Simulation summary

| compound | symmetry | system | measured | method | remark | mean atomic volume [Å^3/atom] |
|---|---|---|---|---|---|---|
| tetragonal HgSnBi | I4mm, tetragonal | - | - | mBEEF | doubtful: it relaxed to a cell whose proportions differ from the given one's by over 8% | 27.5 |
| trigonal TiPtTe4 | P-3m1, trigonal | - | - | r²SCAN+D3(BJ) | - | 26.5 |
| Mg2CdZnS4 | Cm | at 3 GPa | - | r2SCAN meta-GGA | - | 21.5 |
| CrRu2Rh6 | C2/m | -1.2% biaxial strain in the (001) plane | - | r2SCAN meta-GGA | - | 13.2 |
| NaSrTiBiO6 | F-43m | - | - | MS0 | - | 13.0 |
| tetragonal InAl4As4Sb | I-4m2, tetragonal | under an applied pressure of 4 GPa | - | DFT (PBEsol) | - | 23.8 |
| cubic Ta (tantalum) | Fm-3m, cubic | - | Ta (P-421m): volume = 18.34 Å³/atom (diffraction) | DFT-LDA | - | 17.7 |
| rhombohedral HgGeO3 | R-3c, rhombohedral | - | - | DFT (PBEsol) | - | 10.8 |